wurtzite GaN (P63mc) was studied in DFT-r2SCAN, where its computed min. direct gap equals 2.309 eV. In experiments on GaN (P63mc), the band gap is 3.36 eV (300 K, direct). zinc-blende aluminum nitride (in the unit cell of GaN) was studied in DFT (LDA), where its computed min. direct gap equals 3.406 eV. In the lab, AlN (F-43m) shows a smallest direct gap of 5.93 eV (film, spectroscopic ellipsometry). triclinic Y2Ga2AlInN6 (P1, no. 1) (uniaxial [001] strain of -1.5%) was studied in HSE06@PBE, where its computed min. direct gap equals 3.687 eV. orthorhombic AuCuO (Cmme, no. 67) was studied in DFT-r2SCAN, where its computed min. direct gap equals 0.454 eV. Within GFN1-xTB (tight binding), rhombohedral PbSi4C5 (R3m, no. 160) is found to have a computed min. direct gap of 2.357 eV. Within optB88-vdW, M'-type yttrium tantalate (uniaxial [010] strain of +0.5%) is found to have a computed min. direct gap of 4.431 eV. In experiments on unstrained YTaO4 (C2/c), the optical gap is 5.0 eV (single crystal, absorption edge from Tauc plots of polarized transmittance). Within r²SCAN+D3(BJ), GaAlSb2 (P3m1) is found to have a computed min. direct gap of 0.554 eV. Within GW (G0W0 from PBE), trigonal Mg3SSe2 (P3m1, no. 156) (uniaxial [11-20] strain of -1.5%) is found to have a computed min. direct gap of 3.832 eV. Within revTPSS, Sc3GaO6 (R3) (+3% biaxial strain in the (11-20) plane) is found to have a computed min. direct gap of 4.399 eV. Within HSE06@PBE, orthorhombic hafnium silicate (HfSiO4) (Cmmm, no. 65) (uniaxial [001] strain of -1.5%) is found to have a computed min. direct gap of 3.649 eV. Within HSE06@PBE, Ga3AlN4 (Cm) (-1% biaxial strain in the (010) plane) is found to have a computed min. direct gap of 3.596 eV. Experiment gives Ga3AlN4 (alloy, P63mc) a band gap of 3.95 eV (film, 106 nm, 300 K, spectroscopic ellipsometry). Within DFT-PBEsol, hexagonal LiBaAs (P-6m2, no. 187) is found to have a computed min. direct gap of 0.482 eV. orthorhombic CdZn4SSe4 (Imm2, no. 44) (shear strain of +2.4% between the [001] and [100] directions) was studied in DFT-PBEsol, where its computed min. direct gap equals 1.092 eV. CsGeI2Br (Pmmm) was studied in DFT-PBE, where its computed min. direct gap equals 1.867 eV. Within DFT-r2SCAN, LaScTa2O8 (P2) is found to have a computed min. direct gap of 4.495 eV. Within r²SCAN+rVV10, tetragonal hafnium oxide is found to have a computed min. direct gap of 5.302 eV. When HfO2 (monoclinic, P21/c) is measured, the smallest direct gap is 5.61 eV (powder, 300 K, diffuse reflectance). Within DFT (LDA), trigonal PbCdTe2 (P3m1, no. 156) is found to have a computed min. direct gap of 1.206 eV. Within GLLB-SC, ScGaN2 (R-3m) (+1% biaxial strain in the (0001) plane, other dimensions held) is found to have a computed min. direct gap of 3.717 eV. Within DFT-PBEsol, TaNO (C2/m) (+1.6% biaxial strain in the (001) plane, other dimensions held) is found to have a computed min. direct gap of 2.364 eV. In the lab, unstrained TaNO (C2/m) shows a smallest direct gap of 2.59 eV (powder, optical). SnGe3S2Se2 (Pm) was studied in DFT (LDA), where its computed min. direct gap equals 0.931 eV. Within DFT-PBEsol, cubic strontium titanate (Pm-3m, no. 221) is found to have a computed min. direct gap of 2.197 eV. When SrTiO3 (Pm-3m) is measured, the smallest direct gap is 3.75 eV (perovskite, ellipsometry). Within PBE0@PBE, rock-salt AgBr (Fm-3m) is found to have a computed min. direct gap of 4.576 eV. Experimentally, AgBr (phase not stated) has a smallest direct gap of 4.44 eV (4.2 K, exciton peak plus binding energy, optical absorption). trigonal SbPbPO6 (P312, no. 149) was studied in PBEsol0, where its computed min. direct gap equals 4.842 eV. rhombohedral Tl3SbS3 (R3m, no. 160) (uniaxial [11-20] strain of +2.25%, laterally clamped) was studied in DFT-r2SCAN, where its computed min. direct gap equals 1.839 eV.